Computed values

Crystal & Symmetry & System & Functional & Remark & Result & experiment \\
\hline
Sc2InAlO6 & R3, no. 146 & - & MACE-MPA-0+D3(BJ) (machine-learned potential) & - & modulus of rigidity (Hill average) 84.75 GPa; Hill-averaged Young's modulus 220.2 GPa; stiffness matrix element C11 316.9 GPa; stiffness matrix element C12 151.3 GPa; stiffness matrix element C13 112.3 GPa; stiffness matrix element C33 273.2 GPa & - \\
Pb4Mg4S7Se & Cm, no. 8 & - & DFT (LDA) & - & calculated Eg^dir 1.501 eV & - \\
SnSiO4 & Pc, no. 7 & under uniaxial strain of +3% in the [010] direction, other dimensions fixed & HSE06@PBE & - & calculated Eg^dir 5.162 eV & - \\
ZrC & F-43m & on the lattice of SnC & DFT (PBEsol) & - & modulus of rigidity (Hill average) 34.10 GPa; Hill-averaged Young's modulus 95.40 GPa; stiffness matrix element C11 182.6 GPa; stiffness matrix element C12 144.6 GPa; stiffness matrix element C44 50.45 GPa & unstrained ZrC (Fm-3m): Young's modulus 395 GPa (298 K); unstrained ZrC (face-centred cubic, Fm-3m): shear modulus 173 GPa \\
Pb2SSe & Amm2 & - & rev-vdW-DF2 & - & formation energy -0.57 eV atom⁻¹ & - \\
NaH & Fm-3m & +1% biaxial strain in the (001) plane & DFT (r2SCAN) & - & volume 13.9 Å^3/atom & unstrained NaH (Fm-3m): volume 14.53 Å³/atom (diffraction) \\
CoRuAl2 & Fm-3m, no. 225 & - & DFT (PBE) & doubtful & electronic DOS in a window of about ±0.2 eV centered on the Fermi energy 0.504 states/eV per atom & - \\
In3GaAs4 & R3m & +3.6% uniaxial strain along [0001] & DFT (PBE) & - & mean strain normal to the load axis -0.717 % & - \\
Pb2ZrSnO6 & R3m & - & DFT (PBE) & - & electron band mass 0.34 m0 & - \\
MnVO3 & R-3 & at 6 GPa & DFT (PBE) & - & largest local spin magnetic moment μ_spin 3.967 Bohr magnetons & - \\
copper aluminum telluride & P3m1, no. 156 & (0001) biaxial strain, ε = -3% & AM05 & - & lowest optical phonon frequency at Γ (imaginary shown as negative) 33.67 cm⁻¹ & - \\
body-centered cubic wolfram & - & (110) biaxial strain, ε = -0.75% & PW91 & - & electronic DOS in a window of about ±0.2 eV centered on the Fermi energy 0.474 states/eV per atom; Fermi velocity averaged over the Fermi surface 8.127 10⁵ m/s; strain energy 2.975 meV per atom; half-trace of the in-plane stress tensor (compression negative) -3.937 GPa & - \\